DFT results

r2SCAN run on Ga2AlAs3 (space group Imm2), Bi substituting for As (next to 1 Al and 3 Ga), under +0.75% of biaxial strain in the (001) plane, 1 in 15 (remark: doubtful: it includes the strain energy of another functional's geometry) finished: ΔE_sub = 1.35 eV
HSE06 run on β-Cu2HgI4 (space group I-42m), (101) surface, 5.6 Å film finished: calculated Eg (direct) = 2.351 eV [experiment: Cu2HgI4 (I-42m): band gap 1.96 eV (film, optical measurement)]
HSEsol run on Ge₂As₂Te₅ (space group P3̄m1, No. 164), neutral missing Ge atom, supercell size: 36 atoms finished: calculated largest gap near EF = 0.686 eV, calculated energy separation between the highest filled and lowest empty states = 0.000 eV
PBE run on Zn5S4Se (space group Cm), Au substituting for Zn (site 4 of 5), 1 in 15 (remark: doubtful: it includes the strain energy of another functional's geometry) finished: ΔE_sub = 2.71 eV
mBJ run on Al2NP (space group P3m1), neutral Al interstitial, 36-atom cell (remark: doubtful: the moment doesn't fit the electron count, so bands are partly filled on this k-mesh) finished: net spin magnetisation per cell = 0.626 μB, maximum site-projected spin moment = 0.018 μB
PBEsol run on ZrTaC2 (space group R-3m), Hf substituting for Ta, 1 in 7 finished: ΔE_sub = -0.63 eV
LDA run on antimony tritelluride (space group R3̄m, No. 166), sheet, 1-layer finished: IP = 4.97 eV
PW91 run on zirconium monosulfide (space group Pmmn, No. 59), ε_biaxial = +1%, strain plane (100) finished: D(E) averaged from about 0.4 eV below to about 0.4 eV above EF = 0.614 states/eV per atom
PBE run on (100)-oriented orthorhombic Ag₃Sn surface, 4.9 Å thick finished: mean nearest-neighbour distance = 2.969 angstrom, separation of the film's two opposite outermost atomic planes = 2.455 angstrom, min. internuclear distance = 2.967 angstrom
PBE run on Si₈Ge₃C₃Sn₂ (space group P3m1, No. 156) finished: average volume per atom = 18.8 Å³/atom
PBE run on Ge₂Si₃ (space group Cm, No. 8) finished: E_form = 0.02 eV per atom
r2SCAN run on Ca₂Mg₄AsBi₃ (space group P3m1, No. 156), In substituting for Mg (site 3 of 4), 8.33% In doping finished: unit cell dimension a = 4.682 angstrom, c = 15.06 angstrom, average distance from the impurity site to the 10 nearest atoms = 3.268 angstrom, atomic volume change ΔΩ/Ω0 = 1.039 %
PBEsol run on TiNiGe2 (space group Pmn21), (100) surface, 5.8 Å film finished: mean nearest-neighbour distance = 2.477 angstrom, separation of the film's two opposite outermost atomic planes = 4.313 angstrom, min. internuclear distance = 2.344 angstrom
r²SCAN+SOC run on ScGa₂Al₃N₆ (space group C2/m, No. 12), neutral missing N atom (site 2 of 2), 36-atom supercell, referenced to the pure elements (remark: doubtful: it includes the strain energy of another functional's geometry) finished: ΔEf = 4.50 eV
PBE run on (112̄0)-oriented CdHgSSe surface (space group R3m, No. 160), 8.6 Å thick finished: electron affinity = 4.64 eV
r2SCAN run on galena (lead sulphide) (space group Fm3̄m, No. 225), (001)-oriented surface, 6.0 Å thick finished: specific surface energy = 0.14 J m⁻²